Calculated properties

YNbB4 [Pmmm] by PET-OMAD-S (machine-learned potential) → Hill shear modulus 183.5 GPa, Young's modulus (Voigt–Reuss–Hill average) 424.8 GPa, Voigt-Reuss-Hill Poisson ratio ν_VRH 0.158, isotropic aggregate VP 8.624 km/s, aggregate shear-wave velocity VS 5.499 km/s, θD from the mean sound velocity 828.0 K
RhCu2 [I4/mmm] by revPBE → average DOS within approximately ±0.2 eV of the Fermi level 1.070 states/eV per atom, mean Fermi speed 3.187 10⁵ m/s
CuBiOTe [P4/nmm], +1.5% uniaxial strain along [001] by PBE → volume 20.2 Å3/atom
ZnTiWO6 [Cm], +1% uniaxial strain along [100] by PET-OMat-S+D3(BJ) (machine-learned potential) → volume 12.0 Å3/atom
zavaritskite (bismuth oxyfluoride) [P4/nmm] by HSE06@PBE → calculated E_gap 4.57 eV; vs experimental value: optical gap = 3.67 eV (from a Tauc plot for an indirect gap, at an unstated temperature, by diffuse reflectance, on a powder)
rhombohedral germanium telluride by PBE → Hill shear modulus 23.98 GPa, Young's modulus (Voigt–Reuss–Hill average) 57.94 GPa, c11 88.40 GPa, c12 17.92 GPa, c13 18.63 GPa; vs experimental value: shear modulus = 20 GPa (resonant ultrasound spectroscopy at room temperature), Young's modulus = 50.9 GPa (resonant ultrasound spectroscopy at room temperature)
actinium dihydride (AcH2) [Fm-3m], -1.5% uniaxial strain along [111] by r²SCAN → frequency of the lowest Γ-point optical mode (negative values denote imaginary frequencies) 787.0 1/cm
HfMoN2 [P-6m2], on the lattice of HfZrN2 by revPBE (remark: doubtful) → mean Fermi speed 3.143 10⁵ m/s
GeSSe [P1] by r²SCAN+D3(BJ) → calculated E_gap 2.13 eV
BiSbSeTe2, two-dimensional (2D) nanosheet, +1.6% uniaxial strain in its plane, at right angles to a shortest lattice vector by PBE → nearest-neighbor distance averaged over all atoms 3.040 angstrom, out-of-plane distance between the outermost atoms 7.148 angstrom, d_min(Bi–first shell) 3.059 angstrom, d_max from Bi to its first coordination shell 3.127 angstrom, in-plane lateral strain -0.354 %
AlB2N3 [P-6m2] by LDA (remark: doubtful: it includes the strain energy of another functional's geometry) → enthalpy of formation -0.82 eV/atom
rock-salt silver chloride by PBEsol → calculated Eg (direct) 3.057 eV; vs experimental value: smallest direct gap = 5.15 eV (single crystal, direct transition at zone centre)
CrMnTe2 [P-3m1] by PBEsol → theoretical density 7.220 g/cc, nearest-neighbor distance averaged over all atoms 2.756 angstrom, length of lattice vector a 4.077 angstrom, unit cell dimension c 5.786 angstrom, min. NN distance for Cr 2.749 angstrom
GaAlIn2N4 [Pmm2] by LDA → volume 12.7 Å3/atom
sillimanite (Al2SiO5) by PBEsol → enthalpy of formation -3.01 eV/atom; vs experimental value: formation enthalpy = -2585.8 kJ/mol (sillimanite, 298.15 K)
vanadium dioxyfluoride (VO2F) [P4/mmm], on the lattice of NbO2F by r²SCAN → average DOS within approximately ±0.2 eV of the Fermi level 0.281 states/eV per atom, mean Fermi speed 3.910 10⁵ m/s, largest on-site spin moment 0.732 Bohr magnetons
HfZrCN [R3m], -2% biaxial strain in the (0001) plane by PBE → volume 12.0 Å3/atom
CrTiMoN3 [P3m1] by PBE → enthalpy of formation -0.78 eV/atom
trinickel tetrasulfide (Ni3S4) [Fd-3m] by LDA → volume 14.0 Å3/atom; vs experimental value: volume = 15.10 Å³/atom (diffraction)
WMo2Si6 [C222], -4.5% uniaxial strain along [010], other dimensions held by PBEsol → nearest-neighbor distance averaged over all atoms 2.513 angstrom, d_min(Mo–first shell) 2.516 angstrom, d_max from Mo to its first coordination shell 2.637 angstrom
monoclinic scandia, +3% uniaxial strain along [001] by rigid-ion Morse (force field) → strain energy 9.840 meV atom⁻¹, longitudinal stress in uniaxial tension (+) or compression (−) 4.349 GPa
VN [P4/nmm], at 4 GPa by vdW-DF-cx → DOS at the Fermi level 0.751 states/eV per atom, mean Fermi speed 4.602 10⁵ m/s
Ruddlesden-Popper Sr2ZrO4 [I4/mmm], -1.6% uniaxial strain along [001] by PBEsol → volume 15.1 Å3/atom
In4Al2P3Sb3 [Cm], +1.5% biaxial strain in the (001) plane by PET-OMat-S (machine-learned potential) → volume 29.6 Å3/atom
TaW2Mo [C2/m], C2/m order with 67% unlike pairs by r²SCAN+rVV10 (remark: doubtful: it includes the strain energy of another functional's geometry) → enthalpy of formation -0.09 eV/atom
In2GaAl3N6 [P31m], P31m order with 33% unlike pairs by PET-MAD-S 1.6+D3(BJ) (machine-learned potential) → B0 186 GPa
Ag3CuBr4 [R-3m] by GFN1-xTB (tight binding) → calculated E_gap 1.29 eV
In4Al2P3As3 [Pmm2], -1% biaxial strain in the (001) plane by PBEsol → volume 24.7 Å3/atom
TaW5N6 [Pm] by PET-OMat-S (machine-learned potential) → frequency of the lowest Γ-point optical mode (negative values denote imaginary frequencies) 95.42 1/cm
WMoS3Se [P3m1], -0.75% biaxial strain in the (0001) plane by revTPSS → calculated Eg (direct) 1.246 eV
Pb2ZrTiO6 [R3m] by PBEsol → aggregate shear-wave velocity VS 2.039 km/s, θD from the mean sound velocity 289.3 K
ordered Si0.375Ge0.625 [P-43m], +1% biaxial strain in the (001) plane by PBE → frequency of the lowest Γ-point optical mode (negative values denote imaginary frequencies) 87.65 1/cm